DFT results

[PBEsol] CrVO4-type InVO4: Debye temperature (elastic) = 416.5 K
[r2SCAN] K2GeBr4 in I4/mmm: Debye temperature (elastic) = 164.8 K
[PBEsol] BeMg3S4 in I-42m: Debye temperature (elastic) = 414.8 K
[r2SCAN] CaAgAs in P-62m: Debye temperature (elastic) = 315.5 K [observed: Debye temperature = 278 K (single crystal, calorimetric, low-temperature Cp/T fit with T^3 and T^5 terms)]
[LDA] TaCoIrNi in Pmmm: Debye temperature (elastic) = 436.8 K
[PBEsol] NbFe3 in Pm-3m, lattice fixed to that of VFe3: Debye temperature (elastic) = 561.1 K
[PBEsol] Sc2ZrNiCu2Al3 in Amm2: Debye temperature (elastic) = 436.7 K
[MACE-MPA-0+D3(BJ) (machine-learned potential)] Al5N3As2 in C2: Debye temperature (elastic) = 516.3 K